Simulation summary

Sn2Si3Ge4C [P3m1] / PBE / volume per atom 22 Å^3/atom
YAlO3 [#148] / PBE / volume per atom 12 Å^3/atom; vs measured: YAlO3 (P63/mmc): volume 12.34 Å³/atom (diffraction)
LaBiAl2O6 [#132] / r2SCAN+D3(BJ) / volume per atom 11 Å^3/atom
LiAgCu [#74] / LAK / volume per atom 18 Å^3/atom
NbSiC2 [#186] / WC / volume per atom 12 Å^3/atom
Hf4SSe5Te2 [#6] / PBE+D3(BJ) / volume per atom 25 Å^3/atom
dolomite-type BaB2SnO6 / WC / volume per atom 13 Å^3/atom
rutile-type ZrO2 [#136] / r2SCAN / volume per atom 13 Å^3/atom; vs measured: ZrO2 (P21/c): volume 11.70 Å³/atom (diffraction)
Hg2TeS [#69], under 4 GPa pressure / PET-OMAD-S (machine-learned potential) / volume per atom 23 Å^3/atom
HfSiP2Cl2 [#6], under 0.5 GPa pressure / rev-vdW-DF2 / volume per atom 23 Å^3/atom
ZrTi3O8 [#65], (010) biaxial strain, ε = -2.4% / rigid-ion Morse (force field) / volume per atom 11 Å^3/atom
B2 AlRu / PBE / volume per atom 14 Å^3/atom; vs measured: volume 13.39 Å³/atom (diffraction)